First-principles data

At the optB88-vdW level, CaMnO2 (P4/mmm, tetragonal) (remark: not the ground state) shows a magnetic moment per atom of 0.86 μ_B/atom.

According to PBEsol, Fe2AgMg3 (P4/mmm, tetragonal) has a magnetic moment per atom of 0.75 μ_B/atom.

At the SCAN level, Pd2Ni2Al (I4/mmm) shows a magnetic moment per atom of 0.27 μ_B/atom.

Experiment gives unstrained UAsTe (I4/mmm) a saturation moment per atom of 0.43 μB (magnetization). At the r2SCAN level, UAsTe (P4/nmm) (+1.5% biaxial strain in the (001) plane) shows a magnetic moment per atom of 0.85 μ_B/atom.

At the PBEsol level, Fe2PdAl2B2 (Cmmm) (-2.4% biaxial strain in the (001) plane, other dimensions held) shows a magnetic moment per atom of 0.27 μ_B/atom.

At the v2-sregTM level, Co3Ag2Cu2 (I4mm, tetragonal) shows a magnetic moment per atom of 0.74 μ_B/atom.

At the r2SCAN level, Fe2Rh5Pt (I4/mmm) (+3% biaxial strain in the (001) plane, other dimensions held) shows a magnetic moment per atom of 1.07 μ_B/atom.

According to HSE06, LaMn2 (Fd-3m) (remark: not the ground state) has a magnetic moment per atom of 2.91 μ_B/atom.

According to LDA, VPt2Se3Te3 (P3m1) has a magnetic moment per atom of 0.17 μ_B/atom.

According to PBEsol, TaFeNi2 (P4/mmm) has a magnetic moment per atom of 0.20 μ_B/atom.

At the EV93 level, perovskite TlMnF3 shows a magnetic moment per atom of 0.00 μ_B/atom.

At the r2SCAN level, MnNiGe (P63/mmc) (spins 90° spiral) shows a magnetic moment per atom of 0.00 μ_B/atom.

According to SCAN+rVV10, Sc2Ni9Ga (P4/mmm, tetragonal) has a magnetic moment per atom of 0.18 μ_B/atom.

At the LDA level, Fe5GaPb2 (I4/mmm, tetragonal) shows a magnetic moment per atom of 1.54 μ_B/atom.

At the r2SCAN level, Rb2LiNiF6 (Fm-3m, cubic) (collinear AFM, moments changing sign from one (111) plane to the next) shows a magnetic moment per atom of 0.00 μ_B/atom.

At the PBEsol level, Ti4TaCrC4 (P3m1, trigonal) shows a magnetic moment per atom of 0.01 μ_B/atom.

At the PBEsol level, HfZrMoTiO8 (P222, orthorhombic) (+0.8% [010] uniaxial strain) shows a magnetic moment per atom of 0.17 μ_B/atom.

According to PBEsol, Sr3Fe2O4I2 (I4/mmm, tetragonal) has a magnetic moment per atom of 0.59 μ_B/atom.

According to MN15-L, SrCr4Se8 (R-3m) (spins ferromagnetic) has a magnetic moment per atom of 0.77 μ_B/atom.

At the TASK level, CsRbMgCrH6 (P3m1) (spins alternating (0001) planes) shows a magnetic moment per atom of 0.00 μ_B/atom.

According to PBEsol+SOC, RhSeSO8 (Cm, monoclinic) has a magnetic moment per atom of 0.09 μ_B/atom.

According to MS-PBEl, Ca2RuTaO6 (C2/m, monoclinic) has a magnetic moment per atom of 0.10 μ_B/atom.

According to PBEsol, CoRh2Se4 (C2/m, monoclinic) has a magnetic moment per atom of 0.10 μ_B/atom.

At the WC level, YTiF6 (Fm-3m, cubic) (biaxially strained by +1% in the (110) plane, cell otherwise fixed) shows a magnetic moment per atom of 0.12 μ_B/atom.

According to BEEF-vdW, W2CrTe4Se2 (P3m1, trigonal) (collinear AFM, moments changing sign from one (10-10) plane to the next) has a magnetic moment per atom of 0.00 μ_B/atom.

At the AM05 level, URh2Si2 (I4/mmm, tetragonal) shows a magnetic moment per atom of 0.00 μ_B/atom.

At the PBEsol level, Co4PtNi3 (C2/m, monoclinic) shows a magnetic moment per atom of 1.16 μ_B/atom.

According to PBEsol, BaFeS2O8 (P-3m1, trigonal) has a magnetic moment per atom of 0.33 μ_B/atom.

According to SOGGA, MnNi5Ga4 (P4/mmm, tetragonal) (pressurized to 10 GPa) has a magnetic moment per atom of 0.40 μ_B/atom.

In experiments on Mn2CoGa (F-43m), the saturation moment per atom is 0.5125 μB (polycrystal, 5 K, SQUID VSM magnetisation). According to PBEsol, Mn2CoGa (P4/mmm, tetragonal) has a magnetic moment per atom of 1.85 μ_B/atom.

According to vdW-DF-cx, MgVI4 (P2/m, monoclinic) has a magnetic moment per atom of 0.50 μ_B/atom.

At the LDA level, Hf8NiCo3 (P4/mmm, tetragonal) shows a magnetic moment per atom of 0.04 μ_B/atom.